Li2CdSnS4 [Pmn21], +1.5% biaxial strain in the (010) plane / r2SCAN meta-GGA / longest distance from Li to its first shell of neighbours: 2.463 Å / strain normal to the (010) plane: -1.491 %
beta′-NbRu / PET-OMat-S (machine-learned potential) (remark: without LO-TO splitting) / highest zone-center phonon frequency: 148 cm⁻¹
RhCoPtAl₃ [P4mm] / vdW-DF2 / net magnetic moment: 0.13 μB per atom
trigonal Te [P3121], -0.75% uniaxial strain along [11-20] / MACE-MPA-0+D3(BJ) (machine-learned potential) (remark: doubtful: it relaxed to a cell whose proportions differ from the given one's by over 8%) / lowest optical phonon at the zone centre (negative if imaginary): 69.05 cm⁻¹
trigonal GeSb₄Te₇ / PBE0@PBE (remark: doubtful: the step to a band edge, which was taken from another method's bands, may not hold here) / theoretical band gap: 0.71 eV [observed: GeSb4Te7 (amorphous): optical gap 0.5 eV (film, optical transmission)]
Hg₂NCl [R3m], at 2 GPa / DFT (PBE) / lattice constant a: 3.865 Å / lattice constant c: 21.24 Å / density: 8.168 g/cm³ / mean distance to the nearest neighbour: 2.317 Å / mean distance from the Cl site to its 4 nearest neighbours: 2.819 Å
orthorhombic YCrO₃, +2.4% shear strain between [100] and [001] / DFT (PBEsol) (remark: not the ground state) / largest spin moment on one atom: 2.317 μB / energy relative to the unstrained cell: 2.293 meV/atom / shear stress: 2.845 GPa [observed: unstrained YCrO3 (Pnma): ordered moment 2.96 μB (for Cr, 4.2 K)]
rock salt KBr / PBEsol+SOC / theoretical band gap: 4.17 eV [observed: band gap 7.4 eV (rock salt, mostly low-temperature values)]
Cd₂TiSnO₆ [R3], +2% biaxial strain in the (0001) plane / DFT (PBEsol) / theoretical smallest direct gap: 2.133 eV
CoAgAl2 [P4/mmm] / WC / density of states within about 0.2 eV of the Fermi level: 0.333 states/eV per atom / spin polarisation near the Fermi level: 7.32 % / largest spin moment on one atom: 0.526 μB
Ru₃Co [Imm2], -1.5% uniaxial strain along [010] / PET-OMat-S (machine-learned potential) / energy relative to the unstrained cell: 4.077 meV/atom / uniaxial stress, positive in tension: -6.641 GPa
FeMoPBi [P3m1], +2.25% shear strain between [0001] and [1-100] / SCAN / density of states at the Fermi level: 0.672 states/eV per atom / mean Fermi velocity: 3.014 10⁵ m/s / spin polarisation near the Fermi level: -53.13 % / largest spin moment on one atom: 1.881 μB
Ag₃Sb [P6₃/mmc] / DFT-LDA / volume: 19.5 Å³ per atom [observed: Ag3Sb (Pmm2): volume 18.69 Å³/atom (diffraction)]
Lu2ScAlO6 [I4/m] / r2SCAN+rVV10 (remark: doubtful: it includes the strain energy of another functional's geometry) / formation energy: -3.65 eV per atom
TiSe₂ [P4₂/nmc], at 8 GPa / GFN1-xTB (tight binding) (remark: doubtful) / density of states within about 0.2 eV of the Fermi level: 1.931 states/eV per atom
Ba₂InVO₆ [P4/mmm] / rSCAN (remark: doubtful: it includes the strain energy of another functional's geometry) / formation energy: -2.64 eV per atom
KNiPO4 [Pna21] / PBE+U / largest spin moment on one atom: 1.800 μB
HfTiC₂ [P-6m2] / MACE-MPA-0 (machine-learned potential) (remark: doubtful: it relaxed to a cell whose proportions differ from the given one's by over 8%) / lowest optical phonon at the zone centre (negative if imaginary): 197.7 cm⁻¹
Cd₆S₃Se₂Te [P4/mmm], at 8 GPa / WC (remark: doubtful) / density of states within about 0.4 eV of the Fermi level: 0.150 states/eV per atom
Ga₃PAsSb [Imm2] / SevenNet-0 (machine-learned potential) / bulk modulus: 55 GPa
MnCoB4 [Pmm2], +2.4% biaxial strain in the (001) plane / revPBE / theoretical band gap: 0.00 eV
paraelectric LiNbO3 [R-3c] / DFT (PBE) / energy relative to the R3c structure: 28.96 meV/atom
B₂NP [R3m], -2% biaxial strain in the (0001) plane / PET-MAD-S 1.6 (machine-learned potential) / volume: 8.5 Å³ per atom
GePN₃ [Amm2], on the lattice of SnPN3 / DFT-LDA (remark: doubtful: the gap is so narrow that the bands may be crossed or inverted) / theoretical smallest direct gap: 0.554 eV
cubic PbTiO3 [Pm-3m], started as Pmmm / DFT (PBEsol) / energy relative to the P4mm structure: 16.02 meV/atom
CuBaH3 [Pm-3m] / DFT (PBEsol) (remark: without LO-TO splitting) / highest zone-center phonon frequency: 888 cm⁻¹
Ga2AlP2Sb [P3m1] / r2SCAN meta-GGA / elastic constant C33: 158.8 GPa / elastic constant C44: 39.63 GPa / Poisson's ratio (Hill average): 0.245 / Vickers hardness (empirical estimate): 6.851 GPa / longitudinal speed of sound in a polycrystal: 5.651 km/s / transverse speed of sound in a polycrystal: 3.285 km/s
Gd₃WC₇ [Cmcm] / PBE+U / volume: 12.6 Å³ per atom
LiBeAs [P4/nmm], -1% uniaxial strain along [100] / GW (G0W0@PBE) / theoretical smallest direct gap: 1.931 eV
TeSe [Imma] / DFT (PBEsol) / density: 6.452 g/cm³ / mean distance to the nearest neighbour: 2.875 Å / lattice constant a: 5.868 Å / lattice constant b: 8.339 Å / lattice constant c: 8.692 Å
WMoP2Br2 [P-6m2] / DFT (PBEsol) / theoretical band gap: 0.00 eV
ZrVN2 [P4/mmm], on the lattice of ZrTiN2 / MACE-MPA-0 (machine-learned potential) / elastic constant C44: 81.58 GPa / Poisson's ratio (Hill average): 0.288 / longitudinal speed of sound in a polycrystal: 7.039 km/s / transverse speed of sound in a polycrystal: 3.840 km/s / elastic Debye temperature: 571.1 K